DFT results

According to PBE+D3(BJ), a neutral Se monovacancy (V_Se) (site 4 of 4) in Mo4S3Se4Te in Cm (simulation box of 24 atoms) has a calculated gap between filled and empty levels of 0.087 eV.
According to DFT (PBEsol), a thin (110)-oriented layer of CoSi2 (cobalt disilicide) (thickness of about 11 Å, with substitution of the outermost Si by Pt) has a density of states within about 0.2 eV of the Fermi level of 0.641 states/eV per atom.
At the DFT (PBE) level, Y2InGaAl2N6 in P1 shows a lattice constant a of 5.348 Å, a lattice constant b of 5.966 Å and a lattice constant c of 5.980 Å.
At the HSE06@PBE level, Si2SeS3 in C2 shows a calculated band gap of 3.65 eV.
At the optB86b-vdW level, ordered Hf0.5Ti0.5Si in P2_1/m shows a density of states within about 0.2 eV of the Fermi level of 0.275 states/eV per atom.
At the optB88-vdW level, ordered Zr0.2Ti0.8N(0 0 1) in Immm (t_film = 15.2 Å) shows a density of states within about 0.2 eV of the Fermi level of 0.473 states/eV per atom.
At the MACE-MPA-0 (machine-learned potential) level, La2WO6 (lanthanum tungsten oxide) in R-3 shows a volume of 19.3 Å³/atom. As measured, La2WO6 (Pmn21) has a volume of 15.04 Å³/atom (298 K, diffraction).
According to HSEsol, the (11-20) surface of HgCdSe2 in P3m1 (4.4 Å film) has a calculated smallest direct gap of 2.513 eV.
At the DFT (r2SCAN) level, Ti8CN3(1 0 0) in Cmmm (t_film = 3.5 Å) (remark: doubtful: it includes the strain energy of another functional's geometry) shows a surface energy of 2.55 J/m2.
According to DFT (r2SCAN), orthorhombic platinum silicide(0 0 1) in Pnma (t_film = 8.9 Å) has a density of states within about 0.2 eV of the Fermi level of 0.353 states/eV per atom.
According to HSE06@PBE, a (0 1 0) slab of MgCd2Te3 (magnesium cadmium telluride) in Imm2 (t_film = 20.6 Å) has an electron affinity of 3.70 eV.
According to DFT (r2SCAN), BaSr2Zr2SnO9 in Cmmm has a mean distance from Sr to its 12 nearest neighbours of 2.916 Å.
According to DFT (PBEsol), SnSi2CGe2(0 1 0) in Imm2 (t_film = 3.8 Å) has a mean distance to the nearest neighbour of 2.276 Å, a distance between the film's outermost nuclei of 2.993 Å and a shortest distance between two atoms of 1.934 Å.
At the DFT (PBEsol) level, Sn3Te2 (tin telluride) in P2_1/m shows a calculated band gap of 0.00 eV.
According to DFT (PBEsol), the (010) surface of Pt2GeSi in P21/m (5.5 Å film) has a calculated band gap of 0.00 eV.
At the LAK level, the neutral H interstitial (H_i) in La5Sb3 (lanthanum antimonide) in P6_3/mcm (simulation box of 32 atoms) shows a density of states within about 0.4 eV of the Fermi level of 0.786 states/eV per atom.
At the DFT-LDA level, α-vanadium(V) oxide(0 1 0) in Pmmn (t_film = 17.5 Å) shows an ionization energy of 6.92 eV.
At the DFT (r2SCAN) level, t-zirconium dioxide(1 0 0) (t_film = 5.4 Å) shows an electron affinity of 2.10 eV. Measurements on ZrO2 (phase not stated) find an electron affinity of 2.5 eV.
At the rev-vdW-DF2 level, a 2D sheet of BN (boron nitride) in Fmm2 (2-layer-thick film) shows a cleavage energy of 0.36 J/m2.
At the DFT (PBE) level, CoVP2 (cobalt vanadium phosphide) in P6_3/mmc (remark: without LO-TO splitting) shows a highest zone-center phonon frequency of 374 cm-1.
According to DFT (PBE), thortveitite-type scandium disilicate has a mean distance from Si to its 4 nearest neighbours of 1.642 Å.
According to hybrid DFT (HSE06), a sheet of PbCl2 has an ionization energy of 8.05 eV.
According to DFT (PBEsol), a (1 1 0) slab of YInN2 (yttrium indium nitride) in P4/mmm (t_film = 9.6 Å) has a work function of 3.81 eV.
At the DFT (r2SCAN) level, a substitutional Sn impurity at the Sb site (Sn_Sb) in MnSbSe2I in C2/m (with 25% tin) shows a lattice constant a of 13.48 Å, a lattice constant b of 4.034 Å, a lattice constant c of 10.19 Å, a mean distance from the doped site to its 5 nearest neighbours of 2.961 Å and a change in volume per atom of -0.819 %.